## ordered Hf0.25Zr0.375Ti0.375Si (space group #25), P = 9 GPa
r2SCAN results
remark: doubtful: the cell's symmetry or starting geometry may have kept it from a lower structure
cell volume per atom: 15 A^3/atom

## lutetium tantalum oxide (LuTaO4) (space group #115)
HSEsol results
theoretical min. direct gap: 4.168 eV

## ordered BaHf0.5Zr0.5N2 (space group #99)
MACE-MPA-0 (machine-learned potential) results
remark: without LO-TO splitting
highest-frequency Γ mode without LO–TO splitting: 683 1/cm

## Te2PbO6 (space group #14)
PBE results
directionally averaged hole effective mass (harmonic mean): 2.067 m_e

## manganese chloride (MnCl2) (space group #137)
PBE+D3(BJ) results
remark: not the ground state
incompressibility: 18 GPa
lab value: MnCl2 (R-3m): bulk modulus = 17.8 GPa

## KLi2AuO2 (space group I4mm)
PBE results
lowest optical phonon frequency at Γ (imaginary shown as negative): -42.95 1/cm
average electronic part of the relative permittivity: 3.760

## glaserite K1.5Na0.5SO4, (10-10) biaxial strain, ε = +1.2%
PBEsol results
length of lattice vector c: 7.381 Å
mass density: 2.675 g/cm^3
mean nearest-neighbour (NN) spacing: 1.811 Å
shortest center-to-vertex distance in the Na coordination polyhedron: 2.343 Å
d_max from Na to its first coordination shell: 2.388 Å
out-of-plane strain ε⊥ for the (10-10) orientation: -0.711 %
lab value: unstrained K1.5Na0.5SO4 (aphthitalite, P-3m1): a = 5.66, c = 7.3 Å; unstrained K1.5Na0.5SO4 (glaserite (aphthitalite), P-3m1): density = 2.7 g/cm³

## P (space group Cmce), at 0.5 GPa
LDA results
remark: without LO-TO splitting
highest-frequency Γ mode without LO–TO splitting: 454 1/cm
lab value: P (orthorhombic A17 black phosphorus, Cmce) at ambient pressure: highest zone-centre phonon = 467 cm⁻¹ (Raman)